Simulation summary

compound & symmetry & case & lab value & theory & incompressibility [GPa] \\
\hline
LiLuPt2Be8 & R3m & - & - & r2SCAN meta-GGA & 141 \\
beta-mercury diiodate & - & - & - & r²SCAN+rVV10 & 37 \\
TiIrBe$_2$ & No. 225 & - & - & DFT-LDA & 215 \\
Cu$_7$MgGe$_8$O$_{24}$ & No. 10 & - & - & r2SCAN meta-GGA & 46 \\
ordered Zr$_{0.5}$Ti$_{0.5}$ & No. 187 & - & Zr0.5Ti0.5 (alloy, P63/mmc): bulk modulus = 93.4 GPa (298 K, ultrasonic sound velocities) & r2SCAN meta-GGA & 101 \\
CaB$_3$C & No. 127 & - & - & r2SCAN meta-GGA & 185 \\
gamma-cobalt(II) metavanadate & No. 2 & - & - & r²SCAN+U & 100 \\
trirutile zinc tantalate & - & - & - & r2SCAN meta-GGA & 207 \\
Nb$_4$ZnGa$_9$ & No. 65 & - & - & DFT (PBEsol) & 123 \\
Sc$_3$TiB$_8$ & No. 69 & - & - & r2SCAN meta-GGA & 210 \\
ordered Ge$_{0.9}$Si$_{0.1}$ & No. 82 & - & - & r2SCAN meta-GGA & 74 \\
Ba3Au2Al2O5 & I213 & - & - & r2SCAN meta-GGA & 77 \\
In(TeO$_3$)F & No. 14 & - & - & r2SCAN meta-GGA & 42 \\
Dy$_7$ScMo$_6$O$_{30}$ & No. 148 & ISPIN = 1 & - & r²SCAN+U & 156 \\
Ba$_4$Bi$_2$Te & No. 122 & - & - & r²SCAN+rVV10 & 29 \\
CdZn$_2$TeIBr$_3$ & No. 20 & - & - & r2SCAN meta-GGA & 11 \\
MgZnTi$_2$O$_6$ & No. 146 & - & - & r2SCAN meta-GGA & 186 \\
LiYB$_4$ & No. 65 & - & - & r2SCAN meta-GGA & 149 \\
WB$_2$S$_4$ & No. 166 & - & - & r²SCAN+rVV10 & 60 \\
Al2SbAs & I-42d & - & - & r²SCAN+rVV10 & 66 \\
Ta$_2$V$_4$O$_9$ & No. 167 & - & - & r²SCAN+U & 201 \\
ZnGa$_2$SnP$_4$ & No. 111 & - & - & r2SCAN meta-GGA & 81 \\
TlPb & No. 194 & - & - & DFT-LDA & 48 \\
chalcopyrite MgSnAs$_2$ & - & - & - & r²SCAN+rVV10 & 55 \\
Hf$_3$BeB$_4$C & No. 187 & - & - & r2SCAN meta-GGA & 247 \\
IrGaGe & No. 12 & - & - & r2SCAN meta-GGA & 151 \\
NaNbS$_2$ & No. 194 & - & - & r²SCAN+rVV10 & 86 \\
Cs$_2$TlNiO$_3$ & No. 2 & - & - & r²SCAN+U & 25 \\
BaTb$_2$S$_4$ & No. 62 & - & - & r²SCAN+rVV10 & 65 \\
Li$_2$TeO$_4$ (lithium tellurate) & No. 91 & - & - & r2SCAN meta-GGA & 75 \\
Li$_2$MgGeTe$_4$ & No. 82 & - & - & r²SCAN+rVV10 & 28 \\
Sr$_2$NbVO$_6$ & No. 87 & - & - & r²SCAN+U & 170 \\